Computed values

When Y3IrIn5 in P-62m is calculated with r²SCAN, the Im ε_inter at ħω = 3 eV is 17 and the Im ε_inter at ħω = 5 eV is 8.0.

We ran r2SCAN+rVV10 on ZrMnCsS3 in Cmcm, #63 and found that its magnetic moment is 0.7 μB per atom.

When Ag2RuLa5 in Pbam, #55 is calculated with r²SCAN, the number of 5d electrons per lanthanum atom in filled states is 2.2, the lanthanum 5d band centre (filled states only, Fermi level at zero) is -1.46 eV, the number of 4f electrons per lanthanum atom in filled states is 0.1, the lanthanum 4f band centre (filled states only, Fermi level at zero) is -1.52 eV, the number of 4d electrons per ruthenium atom in filled states is 7.3 and the ruthenium 4d band centre (filled states only, Fermi level at zero) is -2.21 eV.

When monoclinic wolframite-type copper tungstate in P2/c, #13 is calculated with r²SCAN, the C44 is 74.5 GPa, the C55 is 62.0 GPa, the C66 is 41.1 GPa, the C15 is 49.1 GPa, the C25 is 27.8 GPa and the C35 is 21.0 GPa.

When SrPt2Bi2 (CaBe2Ge2 type, P4/nmm) is measured, the band gap is 0 eV (a metal, no gap). We ran r2SCAN+rVV10 on SrPt2Bi2 in P21/m and found that its computed band gap in the presence of spin-orbit coupling is 0.00 eV.

When USb2O6 in C2/m is calculated with r2SCAN+rVV10, the B/G ratio is 1.25, the vl is 3.73 km s⁻¹, the S-wave velocity VS is 2.32 km s⁻¹, the mean sound speed is 2.56 km s⁻¹, the Debye temperature is 311 K and the κL,min is 0.78 W m⁻¹ K⁻¹.

We ran r²SCAN on SrPd5Sn2 in Immm and found that its computed band gap in the presence of spin-orbit coupling is 0.00 eV.

We ran r2SCAN+rVV10 on Nb3SBr6Cl in P3m1, #156 and found that its m* of holes parallel to the (001) plane is 6.8 m_e and its c-axis hole mass mh,c is 8.4 m_e.

When ZnLa7Cl12 in R-3, #148 is calculated with r2SCAN+rVV10, the valence-band separation Ev1 − Ev2 within the VBM spin channel is 0.03 eV.

When RaAsH in R3m, #160 is calculated with r2SCAN+rVV10, the ΔE_hull is 0.0 meV atom⁻¹, the atomisation energy per atom is 3.18 eV per atom, the calculated density is 5.92 g/cc and the formation energy with SOC is -0.824 eV per atom.

We ran r²SCAN on AuRhTa2 in Pmmm, #47 and found that its Im ε_inter at ħω = 0.5 eV is 45, its Im ε_inter at ħω = 0.75 eV is 32, its Im ε_inter at ħω = 1 eV is 28, its Im ε_inter at ħω = 1.25 eV is 32, its Im ε_inter at ħω = 1.5 eV is 33 and its Im ε_inter at ħω = 2 eV is 24.

When AgCuCa4N2 in Amm2, #38 is calculated with r²SCAN, the enthalpy of formation is -0.6 eV per atom.

When In3RhNi2Y3 in P-62m, #189 is calculated with r²SCAN, the unscreened Drude plasma frequency ħω_p is 3.70 eV, the smallest eigenvalue of the unscreened plasma frequency tensor is 3.44 eV, the lowest plasmon energy is 13.03 eV, the absorptance averaged over the solar spectrum in the opaque limit is 43 %, the visible transmittance T_vis at a film thickness of 10 nm is 26 % and the hyperbolic bandwidth is 0.00 eV.

We ran r²SCAN on Sn2AlGaSr3 in Imm2, #44 and found that its average Bader volume of Sr is 22.4 Å³, its average Bader volume of Ga is 32.5 Å³, its average Bader volume of Al is 21.0 Å³ and its average Bader volume of Sn is 49.6 Å³.

As measured, CuCaF4 (I4/mcm) has a volume of 12.43 Å³/atom (diffraction). We ran r2SCAN+U on CuCaF4 in I4_1/a, #88 and found that its mean atomic volume is 13 Å³/atom.

We ran r²SCAN on Au5Ag2Pt2 in P-1, #2 and found that its average Bader volume of Pt is 17.4 Å³, its average Bader volume of Ag is 14.8 Å³ and its average Bader volume of Au is 17.4 Å³.